Computed values

When AcN (P63mc) is calculated with hybrid DFT (HSE06), the theoretical minimum direct band gap is 1.51 eV.
When ZnCd3S4 (Pmn21) is calculated with hybrid DFT (HSE06), the theoretical minimum direct band gap is 2.40 eV and the theoretical band gap including spin-orbit coupling is 2.38 eV.
When Sr3Ge2O7 (I4/mmm) is calculated with hybrid DFT (HSE06), the theoretical minimum direct band gap is 4.04 eV and the theoretical band gap including spin-orbit coupling is 3.48 eV.
In experiments on AgCuS (room-temperature orthorhombic (beta), Cmc21), the band gap is 0.9 eV (optical diffuse reflectance). We ran DFT (r2SCAN) on silver copper sulfide (Pnma) and found that its theoretical minimum direct band gap is 0.65 eV.
In experiments on HoCrO3 (Pnma), the band gap is 3.29 eV (powder, UV-Vis diffuse reflectance). We ran r²SCANh on HoCrO3 (Pnma) (remark: 4f levels left out) and found that its theoretical minimum direct band gap is 3.97 eV and its theoretical band gap including spin-orbit coupling is 3.89 eV.
We ran r²SCANh on AgSbSe (Pnma) and found that its theoretical minimum direct band gap is 0.65 eV, its calculated density is 5.80 g/cc and its E_compound − E_competing phases is 16 meV atom⁻¹.
When strontium imide (Pnma) is calculated with hybrid DFT (HSE06), the theoretical minimum direct band gap is 3.10 eV.
We ran hybrid DFT (HSE06) on La8Si5ON14 (P-1) and found that its theoretical minimum direct band gap is 3.40 eV and its theoretical band gap including spin-orbit coupling is 3.40 eV.
When Al3SiCN3 (P3m1) is calculated with hybrid DFT (HSE06), the theoretical minimum direct band gap is 5.03 eV.
When Ga2CuAsS2 (I-4m2) is calculated with hybrid DFT (HSE06), the theoretical minimum direct band gap is 1.16 eV and the theoretical band gap including spin-orbit coupling is 1.14 eV.
When ZnSb4Te7 (P-3m1) is calculated with hybrid DFT (HSE06), the theoretical minimum direct band gap is 0.28 eV and the theoretical band gap including spin-orbit coupling is 0.10 eV.
When tribarium silicate (I4/mcm) is calculated with r²SCAN0, the theoretical minimum direct band gap is 6.07 eV, the calculated density is 5.83 g/cc and the E_compound − E_competing phases is -6 meV atom⁻¹.
Experimentally, MoTe2 (P63/mmc) has a smallest direct gap of 1.06 eV (roughly, as the A exciton's energy, at an unstated temperature, by spectroscopic ellipsometry, on exfoliated multilayer flakes). We ran hybrid DFT (HSE06) on α-molybdenum ditelluride and found that its theoretical minimum direct band gap is 1.41 eV.
When Al13Tl3S21 (Cm) is calculated with hybrid DFT (HSE06), the theoretical minimum direct band gap is 4.14 eV, the theoretical band gap including spin-orbit coupling is 3.88 eV, the calculated density is 3.11 g/cc and the E_compound − E_competing phases is 0 meV atom⁻¹.
When ZrSrGe2O7 (P21/c) is calculated with hybrid DFT (HSE06), the theoretical minimum direct band gap is 5.74 eV.
We ran hybrid DFT (HSE06) on K2SnCl6 (P21/c) and found that its theoretical minimum direct band gap is 4.24 eV and its theoretical band gap including spin-orbit coupling is 4.24 eV.
We ran hybrid DFT (HSE06) on HgAg2GeSe4 (I-42m) and found that its theoretical minimum direct band gap is 0.51 eV and its theoretical band gap including spin-orbit coupling is 0.42 eV.
We ran hybrid DFT (HSE06) on SbI3Cl8 (P-1) and found that its theoretical minimum direct band gap is 2.21 eV and its theoretical band gap including spin-orbit coupling is 2.13 eV.
We ran hybrid DFT (HSE06) on NbPrNaRbO5 (P4/nmm) (remark: 4f levels left out) and found that its theoretical minimum direct band gap is 4.87 eV.
We ran hybrid DFT (HSE06) on Cd4TeSe2S (I-42m) and found that its theoretical minimum direct band gap is 1.56 eV and its theoretical band gap including spin-orbit coupling is 1.42 eV.
In experiments on Gd3Ga5O12 (Ia-3d), the band gap is 5.7 eV (garnet, 298 K). When Gd3Ga5O12 (Ia-3d) is calculated with hybrid DFT (HSE06), the theoretical minimum direct band gap is 5.17 eV.
We ran r²SCANh on InAg8As7Se16 (P-1) (spin-paired calculation) and found that its theoretical minimum direct band gap is 1.12 eV and its calculated density is 6.20 g/cc.
When SnMgAsP (Cc) is calculated with hybrid DFT (HSE06), the theoretical minimum direct band gap is 1.64 eV and the theoretical band gap including spin-orbit coupling is 1.59 eV.
Measurements on BaMoO4 (I41/a) find an optical gap of 4.47 eV (scheelite, powder, ball-milled 30 min at 850 rpm, crystallite size 27 nm, UV-Vis absorption). When scheelite-type barium molybdate is calculated with hybrid DFT (HSE06), the theoretical minimum direct band gap is 5.58 eV.
We ran HSEsol on Sn6SiO8 (P63mc) and found that its theoretical minimum direct band gap is 2.39 eV, its calculated density is 5.43 g/cc and its E_compound − E_competing phases is 65 meV atom⁻¹.
When SiS2 (orthorhombic, Ibam) is measured, the density is 2.02 g/cm³. When tetragonal SiS2 (I-42d) is calculated with B3LYP, the theoretical minimum direct band gap is 4.82 eV, the calculated density is 2.13 g/cc and the E_compound − E_competing phases is 72 meV atom⁻¹.
We ran DFT (r2SCAN) on CsNbN2 (Fd-3m) and found that its theoretical minimum direct band gap is 2.02 eV.
We ran hybrid DFT (HSE06) on Ba3Bi2O6 (I4/mmm) and found that its theoretical minimum direct band gap is 1.67 eV.
We ran r²SCAN+rVV10 on GaAg2BSe4 (I-4) and found that its theoretical minimum direct band gap is 1.41 eV.
When Bi4As2Se3 (P-3m1) is calculated with hybrid DFT (HSE06), the theoretical minimum direct band gap is 0.45 eV and the theoretical band gap including spin-orbit coupling is 0.06 eV.
When Sr3Li4Si2N6 (C2/m) is calculated with hybrid DFT (HSE06), the theoretical minimum direct band gap is 3.25 eV and the theoretical band gap including spin-orbit coupling is 3.23 eV.
When TiSrGeO5 (P21/c) is calculated with hybrid DFT (HSE06), the theoretical minimum direct band gap is 4.87 eV, the theoretical band gap including spin-orbit coupling is 4.75 eV, the calculated density is 4.66 g/cc and the E_compound − E_competing phases is -22 meV atom⁻¹.